Computed values

crystal  symmetry  system  method  theoretical VBM–CBM gap [eV]  experimental value
tetragonal BaWO4  -  (001) biaxial strain, ε = -0.75%  HSE06@PBE  6.49  -
SrMnHgGa2  P4/mmm, tetragonal  -  DFT (r2SCAN)  0.00  -
WSSe  P3m1, trigonal  +1.5% biaxial strain parallel to (0001), zero out-of-plane strain  r²SCAN+D3(BJ)  0.35  WSSe (R3m): optical gap = 1.77 eV (film, 1 layer, 295 K, micro-photoluminescence peak)
PbBi2S4  R-3m, rhombohedral  -3% biaxial strain parallel to (0001), zero out-of-plane strain  AK13  1.75  -
InSe2  P1  -  hybrid DFT (HSE06)  1.46  -
Hg2Cd5S7  I-4m2  on the lattice of Hg2Zn5S7  DD-r²SCANH+SOC  2.04  -
Ni2Cu4Al9  P-3m1  at 10 GPa  hybrid DFT (HSE06)  0.00  -
SiSn  P4122, tetragonal  -  rSCAN  0.18  -
WReTe4  Pmmn, orthorhombic  -  sX-LDA  0.00  -
CTe2  Pbcn, orthorhombic  (001) biaxial strain, ε = -0.8%  HSE06+D3  1.50  -
HfPt6Ge6  P6/mmm, hexagonal  -  LDA (VWN)  0.00  -
La3ZrIr2Rh2  P4mm, tetragonal  -  SCAN  0.00  -
Cs2Zn3Cd5P2As4  Fmm2, orthorhombic  -  hybrid DFT (HSE06)  0.88  -
C6H10INPbS2  P-1, triclinic  -  DFT (LDA)  2.81  -
Al3GaP4S12Se4  P1, triclinic  -  hybrid DFT (HSE06)  3.10  -
PbTiGeO5  C2/c  -  AM05+U  2.30  -